First-principles data

Q: What does linear response in r²SCAN give for LaRh3B2 (P6/mmm) (spin-orbit: if heavy)?
A: The λ_ep is 0.83.
In the lab, it shows an electron–phonon coupling constant of 0.43 (hexagonal kagome-layered structure, by McMillan's formula, heat capacity with McMillan formula).

Task: estimate the HSE06 hybrid DFT result for ScSbO4 (Cmmm).
Answer: computed energy band gap 3.46 eV

Task: estimate the r²SCAN+rVV10 result for BaSr2CaSnSeS4 (P1).
Answer: average volume per atom 27.7 A^3/atom

Q: What does r2SCAN meta-GGA give for DyLuIrAu (110) (F-43m)?
A: The work function Φ is 3.48 eV.

Q: What does HSE06 hybrid DFT give for TlI2 (P21/c)?
A: The computed energy band gap is 1.74 eV.

Q: What does r2SCAN meta-GGA give for Pd2Ga2O7 (40-3) (C2/m)?
A: The E_surf is 0.97 J m-2.

Q: What does r2SCAN meta-GGA give for Mg2Ti3WN6 (R3m)?
A: The heat of formation is -1.51 eV per atom.

Q: What does r2SCAN meta-GGA give for cubic perovskite potassium bismuthate?
A: The incompressibility is 106 GPa.

Q: What does r²SCAN+rVV10 give for Cu2In2Te3I2 (C2)?
A: The heat of formation is -0.35 eV per atom.

Task: estimate the r²SCAN0 result for HgSiO3 (R-3).
Answer: magnetic moment per atom 0.00 Bohr magnetons per atom

Task: estimate the AMSET without the carriers' screening of phonons (r²SCAN's bands fitted to HSE06's, with spin-orbit coupling) result for Bi2Ta3Te5 (I-43m) (temperature: 600, bands: hse06, carriers: holes, doping: 19).
Answer: AMSET-calculated hole mobility μ_h at 600 K 124 cm² V⁻¹ s⁻¹, hole mobility μ_h at 600 K along the second-highest-mobility axis (AMSET) 124 cm² V⁻¹ s⁻¹, Fröhlich scattering fraction for holes in the impurity-free crystal at 600 K 91 %, 1/τ_POP (holes, pure crystal, 600 K) 13.2 per ps, μ_h (p = 10¹⁹ cm⁻³, 600 K, AMSET) 90 cm² V⁻¹ s⁻¹ and electrical conductivity σ computed with AMSET for 10¹⁹ cm⁻³ hole doping at 600 K 145 S/cm

Task: estimate the r2SCAN meta-GGA result for Ru8Ga4Sn9 (C2/c).
Answer: heat of formation -0.21 eV per atom

Task: estimate the r2SCAN meta-GGA result for KTlRe2O8 (I-4).
Answer: shear modulus 11 GPa and tensile modulus 28 GPa

Task: estimate the HSE06 hybrid DFT result for Cu2OF2 (C2/c).
Answer: magnetic moment per atom 0.00 Bohr magnetons per atom

Task: estimate the r2SCAN meta-GGA result for Ti4CP3 (P-3m1).
Answer: mass density 4.40 g/cm³, energy relative to competing phases 54 meV per atom, E_coh 5.74 eV per atom and total DOS at the Fermi energy 0.44 per eV per atom

Task: estimate the an independent-particle absorption spectrum (r²SCAN, shifted to HSE06's gap) result for HfTiSn2O6 (R3m) (gap: HSE06, wavelength: 589, thickness: 500).
Answer: computed energy of the absorption threshold above the fundamental gap 0.11 eV, optical constant n at 589 nm 2.49 and birefringence at a wavelength of 589 nm 0.159

Q: What does r²SCAN+rVV10 give for LiY6Al3S14 (P3)?
A: The average volume per atom is 20.3 A^3/atom.

Q: What does r2SCAN meta-GGA give for BeB2O4 (Cc)?
A: The largest principal value of the r2SCAN BTE lattice thermal conductivity tensor at 300 K is 97.78 W m-1 K-1 and the κ_lat/α_linear (r2SCAN, 300 K) is 28.61 MW/m.

Q: What does r²SCAN, quasi-harmonic to first order give for pyrochlore gadolinium pyrogermanate?
A: The direction-averaged linear expansion coefficient α_L(300 K) computed with the r2SCAN functional is 7.3 ppm/°C, the r2SCAN average linear TEC in the range 300–1000 K is 8.7 ppm/°C, the Grüneisen γ (300 K, r²SCAN) is 1.64 and the thermal pressure coefficient αK_T at 300 K calculated with r²SCAN is 4.50 MPa/K.

Task: estimate the r²SCAN+rVV10 result for LiMgIn3P4 (I222).
Answer: computed energy band gap 1.43 eV

Q: What does DD-r²SCANH give for CrAlP (I4mm)?
A: The computed energy band gap is 0.30 eV.

Q: What does DFT (PBEsol) give for the (01-12) surface of CuPdTe2 (P-3m1)?
A: The E_surf is 0.51 J m-2.

Task: estimate the HSE06 hybrid DFT result for PbSn2PoTe2 (I4/mmm).
Answer: electron complexity factor (HSE06) 21.7, minimum eigenvalue of the electron effective mass tensor at the HSE06 level 0.17 m0, effective mass m* of electrons along the axis of largest mass from the HSE06 hybrid functional 0.18 m0, HSE06 minimum direct CB1–CB2 splitting near the CBM 0.28 eV, assured Fermi surface complexity factor for electrons from HSE06 21.7 and assured electron DOS mass m_de calculated with the HSE06 hybrid functional 1.34 m0

Q: What does Boltzmann equation in r²SCAN give for Rb4Pt3S5 (R3c)?
A: The relative coherence contribution to the lattice thermal conductivity at 300 K (r2SCAN) is 30 %, the r2SCAN Boltzmann-transport lattice thermal conductivity anisotropy (highest/lowest direction) at 300 K is 2.14, the minimum principal component of κ_ph(300 K) from the BTE at the r²SCAN level is 0.27 W m-1 K-1, the mean fractional phonon linewidth ⟨Γ/ω⟩ at T = 300 K from r²SCAN is 2.7 % and the average κ_L at 300 K (BTE, r2SCAN) is 0.48 W m-1 K-1.

Task: estimate the r2SCAN meta-GGA result for TlBa2Cd2V3O12 (I41/acd).
Answer: average volume per atom 15.3 A^3/atom

Q: What does r²SCAN+rVV10 give for WTeSe (P63mc)?
A: The heat of formation is -0.32 eV per atom.

Q: What does r²SCAN's bands fitted to HSE06's (with spin-orbit coupling) give for lead sulfide (Cmcm) (temperature: 300, bands: hse06, doping: 19)?
A: The signed HSE06+SOC energy gap of the underlying bands (negative = overlap) is 1.22 eV.

Q: What does r2SCAN meta-GGA give for Gd2AlSbO7 (Imma)?
A: The shear modulus is 107 GPa and the tensile modulus is 271 GPa.

Q: What does r²SCAN+rVV10 give for nitryl fluoride (Fdd2)?
A: The heat of formation is -0.53 eV per atom.

Q: What does DFT (PBEsol) give for Y2NiRh (Fm-3m)?
A: The heat of formation is -0.58 eV per atom.

Task: estimate the r²SCAN+U result for MgNiO2 (Fd-3m).
Answer: magnetic moment per atom 0.50 Bohr magnetons per atom

Task: estimate the r²SCAN+D4 result for Li4Ag2Te3 (P-3m1).
Answer: mass density 4.91 g/cm³ and energy relative to competing phases 23 meV per atom